Simulation summary

PET-MAD-S 1.6 (machine-learned potential) run on rock salt HfN, neutral hafnium vacancy defect, Hf-rich limit, 32-atom supercell finished: formation energy = 1.6 eV
PBE0@PBE run on As2Se3 in C2/m, sheet, 2 layers finished: electron affinity = 4.0 eV
RPBE run on BaSrSnTiO6 in F-43m (remark: doubtful) finished: hole mass (harmonic mean over directions) = 1.168 m_e
DFT-LDA run on (100)-oriented tetragonal NbSiAs surface in P4/nmm, no. 129, 10.4 Å thin film finished: density of states within about 0.2 eV of the Fermi level = 0.423 states/eV per atom
SCAN run on monoclinic ordered YTa0.5Nb0.5O4 in C2, no. 5, neutral interstitial hydrogen atom, cell size N_atoms = 24 finished: net spin moment of the cell = 1 μB, largest spin moment on one atom = 0.808 μB
DFT (PBEsol) run on trigonal GaIn2AsSb2 in P3m1, no. 156 finished: shear modulus (Hill average) = 23.21 GPa, Young's modulus (Hill average) = 60.11 GPa, elastic constant C11 = 82.13 GPa, elastic constant C12 = 34.33 GPa, elastic constant C13 = 28.93 GPa, elastic constant C33 = 90.83 GPa
DFT (PBE) run on NbS2 (niobium sulfide), neutral niobium vacancy defect in a sheet, cell size N_atoms = 36 finished: height between the outermost atoms = 3.322 Å, mean outward shift of the defect site's first shell of neighbours = 0.192 Å, largest shift of a host atom = 0.195 Å
DFT (PBEsol) run on orthorhombic ordered Sn0.5Si0.5O2 in C222_1, no. 20 finished: electron effective mass = 0.54 electron masses
DFT (PBEsol) run on trigonal ordered AlP0.5As0.5 in P3m1, no. 156, neutral arsenic vacancy defect (site 3 of 3), cell size N_atoms = 48 (remark: doubtful: the moment doesn't fit the electron count, so bands are partly filled on this k-mesh) finished: calculated widest gap near the Fermi level = 0.304 eV, calculated gap between filled and empty levels = 0.000 eV
DFT (PBEsol) run on B20 MnSi finished: magnetic moment = 0.5 μB per atom; vs measured: saturation moment per atom = 0.2 μB (cubic B20, single crystal, SQUID magnetometry)
SCAN run on ScVTa2O8 in Imm2 (remark: doubtful) finished: density of states within about 0.4 eV of the Fermi level = 0.225 states/eV per atom, spin polarisation near the Fermi level = 100 %
DFT (PBEsol) run on rhombohedral Ba2LaRuO6 (barium lanthanum ruthenium oxide) in R-3, no. 148 finished: lattice constant a = 6.054 Å, lattice constant c = 14.59 Å, density = 6.570 g/cm³, mean distance to the nearest neighbour = 2.156 Å, mean distance from Ba to its 12 nearest neighbours = 3.022 Å
DFT (PBE) run on hcp Sr finished: density of states within about 0.4 eV of the Fermi level = 1.408 states/eV per atom
PBE+D3(BJ) run on dolomite CaMgC2O6 in R-3, neutral Mg vacancy, 40-atom cell, from the pure elements (remark: doubtful: it includes the strain energy of another functional's geometry) finished: formation energy = 9.3 eV
DFT (PBE) run on hexagonal diamond Sn in P63/mmc, (0001) surface, 15.1 Å film, hydrogen-capped finished: electron affinity = 4.4 eV
PBE+D3(BJ) run on (11-20)-oriented rhombohedral ordered Cd0.2Zn0.8S0.8Te0.2 surface in R3m, no. 160, 8.0 Å thin film (remark: doubtful: it includes the strain energy of another functional's geometry) finished: surface energy = 0.5 J/m²